Ir2Ga5 [C2/c], -1% uniaxial strain along [010] / r2SCAN / volume: 16.1 Å³ per atom
Lu2Fe2O3Se2 [I4/mmm] / PET-OMat-S (machine-learned potential) / volume: 16.2 Å³ per atom
PdMo₅TiTa [Immm] / PBEsol / volume: 15.4 Å³ per atom
Li2CdTe2 [P21/m] / MACE-MPA-0 (machine-learned potential) (remark: doubtful: it relaxed to a cell whose proportions differ from the given one's by over 8%) / volume: 28.2 Å³ per atom
CuAu [Pm3̄m], (001) in-plane biaxial strain of +2.4% / EAM (force field) / volume: 14.4 Å³ per atom [observed: unstrained CuAu (P4/mmm): volume = 14.39 Å³/atom (diffraction)]
NpCo2 [Fd-3m], +0.75% biaxial strain in the (001) plane / MACE-MPA-0 (machine-learned potential) / volume: 14.5 Å³ per atom [observed: unstrained NpCo2 (Fd-3m): volume = 14.56 Å³/atom (diffraction)]
RhNiMnTa [I4̄m2], -0.75% uniaxial deformation along [001] / HSE06 (remark: doubtful: it relaxed to a cell whose proportions differ from the given one's by over 8%) / volume: 14.2 Å³ per atom
NbTa₂N₃ [P6̄], (0001) in-plane biaxial strain of -1.5% / r2SCAN / volume: 11.2 Å³ per atom
CrBiS2 [C2/m] / HSE12s / volume: 21.8 Å³ per atom
TlCs₂As [Amm2] / r2SCAN / volume: 44.5 Å³ per atom
Cu₂CaSrAs₂ [P3̄m1], +1.5% uniaxial deformation along [0001] / r2SCAN / volume: 21.3 Å³ per atom
Ni₃GeSe₄ [Fmm2] / PBEsol / volume: 19.4 Å³ per atom
NiMnGe [P6₃/mmc] / PBEsol / volume: 12.0 Å³ per atom
Bi₂MgO₆ [P3̄1m] / PBEsol / volume: 13.0 Å³ per atom
Sc5As4Se [I4/m] / PBEsol / volume: 19.8 Å³ per atom
GaIn₅P₄Sb₂ [Pmm2], (010) in-plane biaxial strain of -1.6% / r2SCAN / volume: 27.0 Å³ per atom
Ir3Al [I4/mcm] / PBEsol / volume: 13.9 Å³ per atom
PdOsSc₂ [P4/mmm] / PBEsol / volume: 16.6 Å³ per atom
W₄Ta [I4/m] / EAM (force field) / volume: 16.2 Å³ per atom
SnAgFrCl₂F₄ [C2] / PBEsol / volume: 25.3 Å³ per atom
Pb4CdTe5 [I4/mmm], -2% biaxial strain in the (001) plane / GFN1-xTB (tight binding) / volume: 28.8 Å³ per atom
InZnEu [Imm2] / r2SCAN / volume: 25.1 Å³ per atom
SnGeSSe₃ [P3m1], (0001) in-plane biaxial strain of +2.4% / SevenNet-0+D3(BJ) (machine-learned potential) / volume: 24.0 Å³ per atom
Sr2Pd2Ag [C2/c] / SG4 / volume: 23.7 Å³ per atom